Eu2Mo3O10(SeO3)2·H2O (P21/m): calculated and measured properties

Volume. Calculations give 13.5 Å³/atom with r2SCAN meta-GGA. In the lab it is 13.35 Å³/atom (293 K, diffraction).